With HSE06, we obtain for RbErS2 (P63/mmc) (on the lattice of CsErS2) a magnetic moment per atom of 0.8 μB/atom. With vdW-DF2, we obtain for orthorhombic MoSi<sub>3</sub>C<sub>4</sub> (Fmm2, orthorhombic) (ordered, space group Aem2) a magnetic moment per atom of 0.2 μB/atom. Calculations on orthorhombic Sc-Ta-Mn compound Sc<sub>2</sub>TaMn<sub>2</sub> (Cmmm, orthorhombic) with PBEsol yield a magnetic moment per atom of 0.2 μB/atom. With PBEsol+SOC, we obtain for cubic Co-Li compound CoLi<sub>7</sub> (Fm-3m, cubic) (remark: not the ground state) a magnetic moment per atom of 0.1 μB/atom. With WC, we obtain for rhombohedral Fe-Co-Ga compound Fe<sub>4</sub>CoGa<sub>2</sub> (R-3m, rhombohedral) a magnetic moment per atom of 1.2 μB/atom. With r2SCAN, we obtain for Mn4GaAlN2 (P-6m2) (on the lattice of Ti4GaAlN2) a magnetic moment per atom of 1.7 μB/atom. Calculations on Fe3Al (Fm-3m) with PBEsol yield a magnetic moment per atom of 1.5 μB/atom. When Fe3Al (Fm-3m) is measured, the saturation moment per atom is 1.3 μB. Calculations on L10 FeNi (P4/mmm) with r2SCAN yield a magnetic moment per atom of 1.7 μB/atom. In experiments on FeNi (alloy, Fm-3m), the saturation moment per atom is 1.64 μB (magnetic induction). With CAM-B3LYP, we obtain for tetragonal MnGe<sub>4</sub>S<sub>5</sub> (I4, tetragonal) (ferromagnetic (110) planes stacked antiferromagnetically) a magnetic moment per atom of 0.0 μB/atom. With PBEsol, we obtain for orthorhombic Fe-Mg-Cd compound FeMg<sub>5</sub>Cd (Ama2, orthorhombic) (remark: not the ground state) a magnetic moment per atom of 0.3 μB/atom. With WC, we obtain for tetragonal Ni-Pd-Co compound Ni<sub>6</sub>PdCo (P4/mmm, tetragonal) a magnetic moment per atom of 0.7 μB/atom. Calculations on orthorhombic Fe-Pd compound Fe<sub>3</sub>Pd (Immm, orthorhombic) with PBEsol yield a magnetic moment per atom of 2.1 μB/atom.